Simulation summary

Compound; Space group; System; measured; Method; Remark; Result
VCoSi; F-43m; -; -; MACE-MPA-0 (machine-learned potential); -; bulk modulus 193 GPa
CoBrCl; -; atomically thin sheet; -; PW91; -; ionization potential 6.14 eV
rhombohedral Bi2FeAlO6; R3, no. 146; +2.4% [1-100] uniaxial strain; -; hybrid DFT (HSE06); "not the ground state; doubtful: the step to a band edge, which was taken from another method's bands, may not hold here"; calculated band gap 3.11 eV
B1 lanthanum monotelluride; -; -; volume 33.32 Å³/atom (diffraction); DFT (PBE); -; volume 34.1 Å³/atom
Ta2NbWMo2; Cmm2; -1% biaxial strain in the (100) plane; -; DFT (r2SCAN); -; "density of states within about 0.2 eV of the Fermi level 0.673 states/eV per atom; energy relative to the unstrained cell 4.257 meV/atom; mean in-plane stress, positive in tension -4.000 GPa"
orthorhombic LiAlNb2O6; Pmm2, no. 25; at 8 gigapascals; -; WC; -; density of states within about 0.2 eV of the Fermi level 0.367 states/eV per atom
cubic TaPtSi; F-43m, no. 216; -; -; WC; -; volume 17.6 Å³/atom
tetragonal NaCuSe; P4/nmm, no. 129; -; -; PET-MAD-S 1.6 (machine-learned potential); -; formation energy -0.73 eV/atom
monoclinic AlNbAs2I2; P2/m, no. 10; -; -; PET-OMat-S (machine-learned potential); doubtful: it includes the strain energy of another functional's geometry; formation energy -0.16 eV/atom
NaLaTi2O6; P4/mmm; at 12 GPa; -; revPBE+U; -; "shear modulus (Hill average) 103.8 GPa; Young's modulus (Hill average) 268.7 GPa; elastic constant C11 387.6 GPa; elastic constant C12 113.9 GPa; elastic constant C13 145.4 GPa"
trigonal ordered Si0.5Ge0.5; P3m1, no. 156; -; -; DFT (r2SCAN); -; volume 21.3 Å³/atom
Na2Li3F5; I4/mmm; +3% biaxial strain in the (001) plane, other dimensions held; -; PW91; -; electron effective mass 0.77 m_e
rhombohedral Mn2ZrTiO6; R3, no. 146; -; -; MACE-MPA-0 (machine-learned potential); not the ground state; volume 12.2 Å³/atom
Cs3AuS; P63/mmc; -; -; DFT (r2SCAN); -; volume 51.3 Å³/atom
monoclinic ordered Hf0.4Zr0.6Se2; C2/m, no. 12; +0.75% [010] uniaxial strain; -; DFT (PBE); -; "longest distance from Hf to its first shell of neighbours 2.930 Å; mean transverse strain -0.276 %"
monoclinic Na6ZnSn2; C2/m, no. 12; -; -; LAK; doubtful: so small a gap may close between the k-points; calculated band gap 0.06 eV
Ta3TiSe8; -; atomically thin sheet; -; DFT (r2SCAN); -; work function 5.00 eV
MgTiO3; I4/mcm; at 6 GPa; MgTiO3 (geikielite, R-3) at ambient pressure: band gap 3.7 eV; GLLB-SC; -; calculated smallest direct gap 4.326 eV
LiMg7; P-6m2; +1% biaxial strain in the (0001) plane; -; AM05; -; calculated band gap 0.00 eV
B82 Ni2In; -; at 6 gigapascals; -; DFT (r2SCAN); doubtful; density of states within about 0.2 eV of the Fermi level 0.590 states/eV per atom
Bi2Se2Te; -; atomically thin sheet, -1.6% equibiaxial in-plane strain; -; CHGNet 0.3.0 (machine-learned potential); without LO-TO splitting; highest zone-center phonon 110 cm-1
tetragonal Ti4H5; P-42m, no. 111; +3% biaxial strain parallel to (001); -; DFT (PBE); -; strain normal to the (001) plane -3.640 %
orthorhombic Ti2Ta2NbVC6; Amm2, no. 38; -3% [001] uniaxial strain; -; DFT (PBEsol); -; "density of states within about 0.4 eV of the Fermi level 0.376 states/eV per atom; energy relative to the unstrained cell 19.91 meV/atom; uniaxial stress, positive in tension -21.65 GPa"
trigonal Ti4BNS2; P-3m1, no. 164; -; -; PET-OMat-S (machine-learned potential); -; volume 12.7 Å³/atom